DFT results

When a neutral Ga-site vacancy (site 3 of 4) in a sheet of In₂Ga₄SeS₅ (relative to the pure elements, supercell of 36 atoms) is calculated with PBE, the formation energy is 2.78 eV.

We ran AM05 on a neutral vacancy in fcc copper (relative to the pure elements, supercell of 27 atoms) (remark: doubtful: it includes the strain energy of another functional's geometry) and found that its formation energy is 1.19 eV. In experiments on Cu (Fm-3m), the vacancy formation energy is 1.28 eV (best value from quenching and positron annihilation).

We ran LDA on the (100) facet of InB₂P₃ [Imm2, #44] (thickness t = 3.4 Å) and found that its electron affinity is 4.01 eV.

When a neutral Bi-on-Sn antisite in a sheet of SnBiSbTe4 (28-atom cell) is calculated with PBEsol (remark: doubtful), the net spin moment of the cell is 0.002 μB and the largest spin moment on one atom is 0.001 μB.

We ran LDA on La2YScO6 [Cm] and found that its mean distance from Y to its 7 nearest neighbours is 2.356 Å and its mean distance from Sc to its 7 nearest neighbours is 2.309 Å.

When CdBiO₂Cl [P2₁/m, #11] is calculated with PBE+D3(BJ), the volume is 19.1 Å³ per atom. Measurements on it find a volume of 18.65 Å³/atom (293 K, diffraction).

We ran LDA on Sc substituting for V in a sheet of VF4 (1 in 4) and found that its calculated widest gap near the Fermi level is 0.599 eV and its calculated gap between filled and empty levels is 0.000 eV.

When an O-on-N substitution (next to 1 Hf and 5 Ti) in ordered Hf₀.₂₅Ti₀.₇₅N [Cmmm, #65] (dopant: O, 6.25%) is calculated with PBEsol, the density of states within about 0.4 eV of the Fermi level is 0.399 states/eV per atom.

We ran PBE on an isolated sheet of ordered Al₀.₃₇₅Ga₀.₆₂₅Te₀.₂₅Se₀.₂₅S₀.₅ and found that its formation energy is -0.60 eV per atom.

We ran MACE-MPA-0+D3(BJ) (machine-learned potential) on ordered NaTa₀.₅Nb₀.₅O₃ [P4/m, #83] and found that its shear modulus (Hill average) is 104.0 GPa, its Young's modulus (Hill average) is 250.4 GPa and its highest zone-centre vibration of the computed cell is 897.7 cm⁻¹.

When the (001) facet of ZnBi [Pbca, #61] (thickness t = 8.3 Å) is calculated with PBEsol, the surface energy is 0.22 J/m².

We ran LDA on the (110) facet of ordered Zr₀.₅Ti₀.₅N [P4/mmm, #123] (thickness t = 6.6 Å) and found that its work function is 2.89 eV.

We ran PBE on a neutral Te-on-P antisite defect (next to 4 Ti and 2 Zr) in a sheet of TiZrPTe₂ (relative to the pure elements, supercell of 20 atoms) and found that its formation energy is 1.68 eV.

When the (100) facet of ordered Zr₀.₅Ti₀.₅Si [Pmn2₁, #31] (thickness t = 3.7 Å) is calculated with SevenNet-l3i5 (machine-learned potential), the surface energy is 1.93 J/m².

We ran PBEsol on the (010) surface of YAlGe [Cmcm] (15.5 Å film) (remark: doubtful) and found that its density of states within about 0.2 eV of the Fermi level is 0.357 states/eV per atom.

We ran PBEsol+D3(BJ) on the (112̄0) facet of ordered Cd₀.₅Zn₀.₅S₀.₅Se₀.₅ [P3m1, #156] (thickness t = 6.2 Å) (remark: doubtful: it includes the strain energy of another functional's geometry) and found that its surface energy is 0.60 J/m².

We ran LDA on the (100) facet of NaAlSi [P4/nmm, #129] (thickness t = 6.1 Å) and found that its work function is 3.95 eV.

When a Se-on-Bi substitution in Li₃Bi (trilithium bismuthide) [P6₃/mmc, #194] (1 of 6 replaced) is calculated with revPBE+D3(BJ) (remark: doubtful: the moment doesn't fit the electron count, so bands are partly filled on this k-mesh), the net spin moment of the cell is 0.772 μB and the largest spin moment on one atom is 0.096 μB.

When a neutral In-on-Ga antisite defect (site 2 of 2) in InGa₂P₃ [P6₃mc, #186] (36-atom supercell) is calculated with optB88-vdW, the calculated widest gap near the Fermi level is 0.902 eV and the calculated gap between filled and empty levels is 0.902 eV.

We ran PBEsol on a sheet of SnPbSe2 and found that its ionization potential is 4.21 eV.

We ran PBEsol on α-titanium(II) oxide and found that its lattice constant a is 9.207 Å, its lattice constant b is 4.123 Å, its lattice constant c is 5.761 Å, its density is 5.082 g/cm³, its mean distance to the nearest neighbour is 2.019 Å and its β of the conventional cell is 107.4 °. When it is measured, a = 5.862, b = 4.143, c = 9.342 Å (monoclinic vacancy-ordered Ti5O5, A12/m1 setting, X-ray powder diffraction, on the paper's own axes) and the density is 4.93 g/cm³ (α, monoclinic, theoretical density).

We ran PBEsol on Ru₂CoNi [Pmmm, #47] and found that its lowest optical phonon at the zone centre (negative if imaginary) is 137.0 cm⁻¹.

When ordered W₀.₅Mo₀.₅Te₂ [Pmma, #51] is calculated with rev-vdW-DF2 (remark: doubtful), the hole mass (harmonic mean over directions) is 1.542 m_e.

We ran vdW-DF-cx on an isolated sheet of beta-zirconium chloronitride (2 ML) and found that its electron affinity is 4.81 eV.